Calculated properties

Ge2 Li1 Mn2 (I4/mmm); DFT-r2SCAN; lead of parallel spins over the best other order -188.3 meV per magnetic atom
Ba1 Cl2 O8 (Fddd); DFT-r2SCAN; volume 14 Å³ per atom [measured: volume 13.84 Å³/atom (298 K, diffraction)]
Ruddlesden-Popper Sr$_2$TiO$_4$; DFT-HSE06; computed band gap 3.5 eV [measured: band gap 3.52 eV (powder, 295 K, diffuse reflectance)]
antiperovskite PdCu$_3$N; DFT-r2SCAN; volume 11 Å³ per atom